How well do first-principles methods describe LiYbP4O12 (C2/c)?

Volume. Calculations give 12.11 Å³/atom with DFT (r2SCAN). Measurements give 12.15 Å³/atom (293 K, diffraction).